Calculated properties

## Ba5Sr4Mg [P4/mmm]
r2SCAN results
average volume per atom: 58.2 Å^3/atom

## Sc3TiAl4 [P4/mmm]
r2SCAN results
average volume per atom: 18.4 Å^3/atom

## Ti3Cu2 [I4/mmm]
r2SCAN results
average volume per atom: 14.7 Å^3/atom

## Sr4Pd2Pt [R-3m]
r2SCAN results
average volume per atom: 29.2 Å^3/atom

## C12H11NO7 [P-1]
r²SCAN+rVV10 results
average volume per atom: 9.5 Å^3/atom

## Ni4CuAl3 [P4/mmm]
r2SCAN results
average volume per atom: 11.5 Å^3/atom

## C13H11N3O2S [P-1]
r²SCAN+rVV10 results
average volume per atom: 9.8 Å^3/atom

## Na3CeNp2S6 [C2/m]
r2SCAN results
average volume per atom: 24.4 Å^3/atom

## Mg2Se3O8 [C2/c]
r2SCAN results
average volume per atom: 14.4 Å^3/atom

## Li2YAsO [P4/mmm]
r2SCAN results
average volume per atom: 15.3 Å^3/atom

## PuO(OH) [P21/m]
r²SCAN+U results
average volume per atom: 12.6 Å^3/atom

## La12Fe6Ge [Im-3]
r2SCAN results
average volume per atom: 28.2 Å^3/atom

## NaLi3CoTeO6 [C2]
r²SCAN+U results
average volume per atom: 9.9 Å^3/atom

## CsBaRhO3 [C2/m]
r2SCAN results
average volume per atom: 19.7 Å^3/atom

## InUS4 [P2/m]
r²SCAN+rVV10 results
average volume per atom: 24.8 Å^3/atom

## Zr3Rh9Sn3Si2 [P-62m]
r2SCAN results
average volume per atom: 16.2 Å^3/atom

## ScPS4 [P21/c]
r²SCAN+rVV10 results
average volume per atom: 21.8 Å^3/atom

## Sr3Ir2Sb4 [C2/m]
r²SCAN+rVV10 results
average volume per atom: 26.9 Å^3/atom

## SnGeF6 [C2/c]
r2SCAN results
average volume per atom: 13.7 Å^3/atom

## ScCrPt6 [P4/mmm]
r2SCAN results
average volume per atom: 15.3 Å^3/atom

## SrNi(SO4)2 [R-3]
r²SCAN+U results
average volume per atom: 11.6 Å^3/atom

## Mn5Ti3O16 [Cm]
r²SCAN+U results
average volume per atom: 10.6 Å^3/atom

## Ag2Au4Sn [Cmmm]
r2SCAN results
average volume per atom: 20.0 Å^3/atom

## LaAgO [P4/nmm]
r2SCAN results
average volume per atom: 21.4 Å^3/atom

## Ca2PtGe [Amm2]
r2SCAN results
average volume per atom: 24.9 Å^3/atom

## Cu2Ga2TeSe3 [C2]
r2SCAN results
average volume per atom: 23.1 Å^3/atom

## CsNa3PbO4 [P-1]
r2SCAN results
average volume per atom: 18.0 Å^3/atom
measured: volume = 18.12 Å³/atom (293 K, diffraction)

## CaPt8P2 [C2/m]
r2SCAN results
average volume per atom: 16.1 Å^3/atom

## TaFeCoGa [F-43m]
r2SCAN results
average volume per atom: 13.0 Å^3/atom

## ScNiCu2 [I-4m2]
r2SCAN results
average volume per atom: 13.3 Å^3/atom

## Mg5Pd2Ag [Pbam]
r2SCAN results
average volume per atom: 17.6 Å^3/atom

## YB [Pnma]
r2SCAN results
average volume per atom: 18.3 Å^3/atom